DFT results

Within r²SCAN+U+rVV10, α-NaMnO₂ in C2/m, #12 is found to have a formation energy from the elements of -2.05 eV/atom.

PdSeS in Pc, #7 was studied in vdW-DF3-opt2, where its formation energy from the elements equals -0.28 eV/atom.

RhPtAl₂ in P2₁, #4 was studied in r²SCAN, where its formation energy from the elements equals -1.04 eV/atom.

Ba₃Rh₉Zn₂In₄ in Cmmm, #65 was studied in r²SCAN, where its formation energy from the elements equals -0.41 eV/atom.

ZrWSi in I4/mmm, #139 was studied in PBE, where its formation energy from the elements equals -0.58 eV/atom.

Tl₂CuCoCl₆ in I4/m, #87 was studied in r²SCAN+U+rVV10, where its formation energy from the elements equals -1.00 eV/atom.

Na₂O₂ in I-4m2, #119 was studied in r²SCAN, where its formation energy from the elements equals -1.08 eV/atom. In the lab, Na2O2 (P-62m) shows a formation enthalpy of -504.6 kJ/mol (298 K).

AlSbO₃ in R-3, #148 was studied in r²SCAN+rVV10, where its formation energy from the elements equals -2.41 eV/atom.

Within r²SCAN, MgCdC in F-43m is found to have a formation energy from the elements of 0.58 eV/atom.

CsCoCl₄ in F222, #22 was studied in r²SCAN+U, where its formation energy from the elements equals -1.25 eV/atom.

Within HSE06, β-GaO(OH) is found to have a formation energy from the elements of -1.61 eV/atom. As measured, GaO(OH) (Pnma) has a formation enthalpy of -1.827 eV/atom (powder, from solubility measurements and heat-capacity entropy).

LiZr₂P₂N in P-3m1, #164 was studied in r²SCAN, where its formation energy from the elements equals -1.13 eV/atom.

Ta4WOsB4 in P4/mnc was studied in PBE, where its formation energy from the elements equals -0.65 eV/atom.

CsMnF₄ in P4/mbm, #127 was studied in r²SCAN+U, where its formation energy from the elements equals -2.97 eV/atom.

Na₂AgYCl₆ in R-3, #148 was studied in r²SCAN, where its formation energy from the elements equals -2.01 eV/atom.

Cs₂Cd₆O₇ in P4₂/mnm, #136 was studied in r²SCAN, where its formation energy from the elements equals -1.22 eV/atom.